DFT results

When Br (Cmce) at ambient pressure is measured, the volume is 33.99 Å³/atom (250 K, diffraction). With vdW-DF3-opt1, we obtain for Br (space group C2/m) (at 4 GPa) an average volume per atom of 25.9 Å³/atom.
With DFT (r2SCAN), we obtain for VGeO4 (space group I41md) an average volume per atom of 9.5 Å³/atom.
Calculations on SiH$_{8}$ (space group I-4m2) (at 0.5 GPa) with r2SCAN+D3(BJ) yield an average volume per atom of 10.0 Å³/atom.
With DFT (r2SCAN), we obtain for ordered Mo$_{3}$As$_{0.75}$P$_{0.25}$ (space group Fm-3) an average volume per atom of 14.9 Å³/atom.
Calculations on ZrTi$_{6}$Sn$_{4}$ (space group R-3m) (-1% biaxial strain in the (0001) plane) with DFT-PBEsol yield an average volume per atom of 18.4 Å³/atom.
With SCAN+rVV10, we obtain for Sr$_{2}$PtH$_{4}$ (space group I4/mmm) an average volume per atom of 14.4 Å³/atom.
With PET-OMat-S (machine-learned potential), we obtain for CrPt$_{5}$ (space group Pm) (+2.4% uniaxial strain along [010]) an average volume per atom of 15.4 Å³/atom.
With DFT-PBEsol, we obtain for Ba$_{2}$Au$_{3}$In$_{4}$Ga (space group P-4m2) (-0.5% biaxial strain in the (100) plane) an average volume per atom of 25.4 Å³/atom.
Calculations on CuMn$_{2}$NbO$_{6}$ (space group R3) with r2SCAN+rVV10 yield an average volume per atom of 10.7 Å³/atom.
Calculations on Cs$_{2}$PdS$_{2}$ (space group Cmc2$_{1}$) (-2.4% biaxial strain in the (100) plane) with PET-OMat-S (machine-learned potential) yield an average volume per atom of 29.7 Å³/atom.
As measured, C14H8ClNO2 (P212121) at ambient pressure has a volume of 10.99 Å³/atom (294 K, diffraction). Calculations on C$_{14}$H$_{8}$ClNO$_{2}$ (space group P2$_{1}$2$_{1}$2$_{1}$) (at 3 GPa) with rVV10 yield an average volume per atom of 9.0 Å³/atom.
With PET-OMat-S (machine-learned potential), we obtain for Hf$_{2}$Ir$_{3}$Ni$_{4}$ (space group C2/m) an average volume per atom of 14.7 Å³/atom.
Calculations on Co$_{3}$Sn$_{2}$AgIn$_{2}$ (space group R3m) with hybrid DFT (HSE06) (remark: doubtful: the cell isn't fully relaxed) yield an average volume per atom of 19.2 Å³/atom.
With DFT-PBEsol, we obtain for MnAl (space group Imma) (no spin) an average volume per atom of 12.1 Å³/atom.
With PET-OMAD-S (machine-learned potential), we obtain for Ba$_{3}$Mg$_{2}$Cu$_{2}$As$_{4}$ (space group P-3m1) (+1% uniaxial strain along [11-20]) an average volume per atom of 25.4 Å³/atom.
Calculations on MnCo$_{3}$Al$_{2}$ (space group P-3m1) (-1.5% uniaxial strain along [0001]) with PET-OMat-S (machine-learned potential) yield an average volume per atom of 11.5 Å³/atom.